First-principles data

According to GGA-PBEsol, tetragonal ZnNaAs (#129) has an elastic constant C33 of 66.64 GPa, an elastic constant C44 of 21.44 GPa, a Poisson's ratio (Hill average) of 0.266, a longitudinal speed of sound in a polycrystal of 4.026 km/s, a transverse speed of sound in a polycrystal of 2.275 km/s and an elastic Debye temperature of 277.5 K.
According to GGA-PBEsol, tetragonal Sn2PbBaO6 (#123) has an elastic constant C33 of 287.6 GPa, an elastic constant C44 of 84.64 GPa, a Poisson's ratio (Hill average) of 0.259, a longitudinal speed of sound in a polycrystal of 5.824 km/s, a transverse speed of sound in a polycrystal of 3.322 km/s and an elastic Debye temperature of 457.8 K.
According to r²SCAN, PbSi2C3 (P63mc) has an elastic constant C33 of 435.4 GPa, an elastic constant C44 of 95.95 GPa, a Poisson's ratio (Hill average) of 0.206, a longitudinal speed of sound in a polycrystal of 7.172 km/s, a transverse speed of sound in a polycrystal of 4.364 km/s and an elastic Debye temperature of 614.3 K.
According to DFT-LDA, trigonal AlIn2P2As (#156) has an elastic constant C33 of 137.8 GPa, an elastic constant C44 of 31.43 GPa, a Poisson's ratio (Hill average) of 0.285, a Vickers hardness (empirical estimate) of 5.401 GPa, a longitudinal speed of sound in a polycrystal of 5.126 km/s and a transverse speed of sound in a polycrystal of 2.809 km/s.
At the GGA-PBEsol level, tetragonal PbHfSr2O6 (#123) shows an elastic constant C33 of 297.8 GPa and an elastic constant C44 of 62.15 GPa.
At the GGA-PBEsol level, trigonal LuYO3 (#156) shows an elastic constant C33 of 192.3 GPa, an elastic constant C44 of 91.68 GPa, a Poisson's ratio (Hill average) of 0.358, a longitudinal speed of sound in a polycrystal of 5.270 km/s, a transverse speed of sound in a polycrystal of 2.480 km/s and an elastic Debye temperature of 356.1 K.
At the GGA-PBEsol level, 4H-ZnS (initial structure: P63mc, variant 1) shows an elastic constant C33 of 170.4 GPa, an elastic constant C44 of 30.96 GPa and an energy relative to the wurtzite structure of -0.11 meV/atom.
According to rev-vdW-DF2, BP (P-6m2) has an elastic constant C33 of 27.44 GPa and an elastic constant C44 of 6.33 GPa.
According to r²SCAN, θ-TaN (P-6m2) has an elastic constant C33 of 863.9 GPa and an elastic constant C44 of 250.9 GPa.
According to r²SCAN, Cd3SSe2 (I-4m2) has an elastic constant C33 of 65.90 GPa, an elastic constant C44 of 23.11 GPa, a Poisson's ratio (Hill average) of 0.369, a longitudinal speed of sound in a polycrystal of 3.794 km/s, a transverse speed of sound in a polycrystal of 1.728 km/s and an elastic Debye temperature of 191.7 K.
According to DFT-LDA, rhombohedral Y2Se3 (#166) has an elastic constant C33 of 42.30 GPa, an elastic constant C44 of 7.72 GPa and a Poisson's ratio (Hill average) of 0.282.
At the GGA-PBEsol level, tetragonal CuTh2 (#140) shows an elastic constant C33 of 116.0 GPa, an elastic constant C44 of 38.30 GPa, a Poisson's ratio (Hill average) of 0.320, a longitudinal speed of sound in a polycrystal of 3.259 km/s, a transverse speed of sound in a polycrystal of 1.676 km/s and an elastic Debye temperature of 192.8 K.
According to GGA-PBE, tetragonal NbAlBa2O6 (#123) has an elastic constant C33 of 204.0 GPa, an elastic constant C44 of 117.4 GPa, a Poisson's ratio (Hill average) of 0.228, a longitudinal speed of sound in a polycrystal of 6.801 km/s, a transverse speed of sound in a polycrystal of 4.035 km/s and an elastic Debye temperature of 562.3 K.
According to GGA-PBE, trigonal Cd2CaP2 (#164) has an elastic constant C33 of 89.59 GPa, an elastic constant C44 of 31.56 GPa, a Poisson's ratio (Hill average) of 0.247, a longitudinal speed of sound in a polycrystal of 4.658 km/s, a transverse speed of sound in a polycrystal of 2.700 km/s and an elastic Debye temperature of 314.6 K.
At the r²SCAN level, rhombohedral TiSiC2 (#160) shows an elastic constant C33 of 386.3 GPa, an elastic constant C44 of 35.56 GPa and a Poisson's ratio (Hill average) of 0.322.
At the DFT-LDA level, ScAlN2 (P4/mmm) shows an elastic constant C33 of 428.0 GPa and an elastic constant C44 of 212.9 GPa.
At the RPBE level, rhombohedral ordered Mg0.5Cd0.25Zn0.25O (#166) shows an elastic constant C33 of 247.1 GPa, an elastic constant C44 of 51.51 GPa, a Poisson's ratio (Hill average) of 0.287, a longitudinal speed of sound in a polycrystal of 6.192 km/s, a transverse speed of sound in a polycrystal of 3.382 km/s and an elastic Debye temperature of 502.6 K.
According to GGA-PBEsol, trigonal Se has an elastic constant C33 of 103.2 GPa, an elastic constant C44 of 38.42 GPa, a Poisson's ratio (Hill average) of 0.224, a longitudinal speed of sound in a polycrystal of 3.191 km/s, a transverse speed of sound in a polycrystal of 1.904 km/s and an elastic Debye temperature of 217.4 K. As measured, it has a C33 of 74.1 GPa (hexagonal, single crystal, 300 K), a C44 of 18.3 GPa (single crystal), a Poisson's ratio of 0.27, a longitudinal speed of sound of 3350 m/s (293 K) and a Debye temperature of 151.7 K (0 to 4.5 K, calorimetric). As measured, Se (amorphous) has a transverse speed of sound of 0.96 km/s (290 K).
According to BLYP, hcp Au (#194) has an elastic constant C33 of 168.7 GPa, an elastic constant C44 of 21.44 GPa, a Poisson's ratio (Hill average) of 0.412, a longitudinal speed of sound in a polycrystal of 2.946 km/s, a transverse speed of sound in a polycrystal of 1.139 km/s and an elastic Debye temperature of 142.7 K. In the lab, Au (Fm-3m) shows a longitudinal speed of sound of 3.24 km/s (polycrystal, 295 K) and a Debye temperature of 175 K (resistivity, electrical conductivity). In the lab, Au (cubic, Fm-3m) shows a transverse speed of sound of 1.225 km/s (0 K). In the lab, Au (fcc, Fm-3m) shows a Poisson's ratio of 0.42.
According to GGA-PBEsol, hexagonal diamond Si (#194) has an elastic constant C33 of 210.3 GPa, an elastic constant C44 of 46.75 GPa, a Poisson's ratio (Hill average) of 0.236, a Vickers hardness (empirical estimate) of 9.080 GPa, a longitudinal speed of sound in a polycrystal of 8.661 km/s and a transverse speed of sound in a polycrystal of 5.092 km/s. When Si (Fd-3m) is measured, the longitudinal speed of sound is 8.97 km/s. When Si (cubic, Fd-3m) is measured, the transverse speed of sound is 5.3 km/s. When Si (diamond cubic, Fd-3m) is measured, the Poisson's ratio is 0.28 (300 K, (100) orientation). When Si (diamond, Fd-3m) is measured, the Knoop hardness is 1150 kgf/mm² (300 K).
According to GGA-PBEsol, tetragonal Ga3P2As (#119) has an elastic constant C33 of 125.5 GPa, an elastic constant C44 of 62.85 GPa, a Poisson's ratio (Hill average) of 0.242, a Vickers hardness (empirical estimate) of 7.495 GPa, a longitudinal speed of sound in a polycrystal of 5.643 km/s and a transverse speed of sound in a polycrystal of 3.292 km/s.
According to PBE+D3(BJ), trigonal ordered In0.25Ga0.75Te (#156) has an elastic constant C33 of 33.14 GPa, an elastic constant C44 of 11.60 GPa and a Poisson's ratio (Hill average) of 0.240.
According to optB88-vdW, TaReS4 (P-6m2) has an elastic constant C33 of 73.06 GPa, an elastic constant C44 of 12.90 GPa and a Poisson's ratio (Hill average) of 0.310.
At the PBEsol+D3 level, trigonal ordered Ga0.5Al0.5N (#156) shows an elastic constant C33 of 392.0 GPa, an elastic constant C44 of 96.30 GPa, a Poisson's ratio (Hill average) of 0.263, a Vickers hardness (empirical estimate) of 17.01 GPa, a longitudinal speed of sound in a polycrystal of 8.589 km/s and a transverse speed of sound in a polycrystal of 4.868 km/s.